Simulation summary

RuRh [I41/amd] by HSE (remark: doubtful: it includes the strain energy of another functional's geometry) => formation enthalpy 0.08 eV atom⁻¹
SnPt2Se6 [C2/m, monoclinic] by optB88-vdW => computed minimum direct band gap 0.807 eV
PNO [I212121, orthorhombic], +1% (010) biaxial strain by PET-MAD-S 1.6 (machine-learned potential) => atomic volume 12.7 Å^3/atom
AuAlSe2 [I-42d] by HSE => computed energy gap 1.15 eV
Hf2AlSi2 [Immm, orthorhombic] by MS-PBEl => DOS within ~0.2 eV of E_F 0.393 states/eV per atom
YScO3 [P21/m], on the lattice of LaScO3 by r²SCAN+rVV10 => computed energy gap 3.90 eV; vs measured: YScO3 (amorphous): band gap = 6.0 eV (film)
CsMgAgS2 [Cmme, orthorhombic], biaxially strained by +3% in the (010) plane, cell otherwise fixed by AM05 => strain-induced change in total energy 7.925 meV/atom, ⟨σ_∥⟩ (tension positive) 1.435 GPa
CsRbTeF6 [P3, trigonal] by vdW-DF3-opt1 (remark: doubtful: it relaxed to a cell whose proportions differ from the given one's by over 8%) => atomic volume 18.3 Å^3/atom
ZrTi3Ta4Si4 [I4mm] by r²SCAN+SOC => atomic volume 16.9 Å^3/atom
LuAgSSe [R-3m, rhombohedral] by GGA-PBEsol => computed energy gap 1.34 eV
V2Sn [I4/mmm, tetragonal], under an applied pressure of 3 GPa by DFT-LDA => DOS within ~0.2 eV of E_F 0.700 states/eV per atom, Fermi velocity averaged over the Fermi surface 3.148 10⁵ m/s
AgInGeTe4 [I-4, tetragonal] by r²SCAN => Debye temperature from elastic wave velocities 152.5 K
RbKH2Cl4 [I422] by HSE => computed energy gap 6.77 eV
AgAlSe2 [R-3m, rhombohedral] by GW (G₀W₀@HSE06) => computed energy gap 2.30 eV; vs measured: AgAlSe2 (I-42d): band gap = 2.55 eV
CaO2 [Cmcm, orthorhombic], -1.5% (001) biaxial strain by AM05 => atomic volume 13.8 Å^3/atom
NbMo2Se2Te4 [P3m1, trigonal], under an applied pressure of 4.5 GPa by vdW-DF3-opt1 => atomic volume 22.6 Å^3/atom